DFT results

Ge1 Sb2 Te7 Y2 (space group P3m1) (+1.5% biaxial strain in the (0001) plane) was studied in rev-vdW-DF2, where its volume equals 32.6 Å³/atom.

Within PET-OMat-S (machine-learned potential), InGa3N4 (space group P3m1) (-2% uniaxial strain along [0001]) is found to have a volume of 12.7 Å³/atom.

In3GaTe4 (space group I422) (+1.5% biaxial strain in the (110) plane) was studied in LDA, where its volume equals 29.8 Å³/atom.

Au1 Na2 (space group I4/mcm) was studied in revPBE, where its volume equals 26.9 Å³/atom. As measured, it has a volume of 25.31 Å³/atom (diffraction).

W2Mo2S3Se5 (space group P3m1) (+0.75% biaxial strain in the (0001) plane) was studied in GFN1-xTB (tight binding), where its volume equals 18.7 Å³/atom.

eta-Cu₂In (space group P6₃/mmc) (at 7.5 GPa) was studied in PET-OMat-S (machine-learned potential), where its volume equals 14.4 Å³/atom.

Within PBEsol, HfTiO₄ (hafnium titanate) (space group R3̄m) (at 20 GPa) is found to have a volume of 9.2 Å³/atom.

In2 Lu1 O6 Sc1 (space group P3̄m1) was studied in MACE-MPA-0 (machine-learned potential), where its volume equals 13.7 Å³/atom.

Within PBE, Ru (ruthenium) (space group Fm3̄m) is found to have a volume of 13.8 Å³/atom. Experimentally, Ru (P63/mmc) has a volume of 13.57 Å³/atom (diffraction).

rock-salt InSb (space group Fm-3m) (+1.5% biaxial strain in the (001) plane) was studied in LDA, where its volume equals 27.0 Å³/atom. Experiment gives unstrained InSb (F-43m) a volume of 33.85 Å³/atom (diffraction).

Se1 Sn1 Te1 (space group P6₃mc) was studied in rev-vdW-DF2, where its volume equals 28.2 Å³/atom.

Hf1 N4 Ti3 (space group R3̄m) (-1% uniaxial strain along [0001]) was studied in PET-MAD-S 1.6 (machine-learned potential), where its volume equals 10.0 Å³/atom.

Within PBE, As2 Pd2 Sr1 (space group I4/mmm) is found to have a volume of 20.4 Å³/atom.

Within PBE, Mg1 S5 Zn4 (space group R3m) (+0.5% biaxial strain in the (0001) plane) is found to have a volume of 20.9 Å³/atom.

β-tin monosulfide (space group Cmcm) (-0.8% uniaxial strain along [001]) was studied in rev-vdW-DF2, where its volume equals 24.0 Å³/atom. In the lab, unstrained SnS (Pnma) shows a volume of 24.31 Å³/atom (diffraction).

Cd1 Hg2 S4 Zn1 (space group Amm2) (+3% biaxial strain in the (100) plane) was studied in PET-OMAD-S+D3(BJ) (machine-learned potential), where its volume equals 23.4 Å³/atom.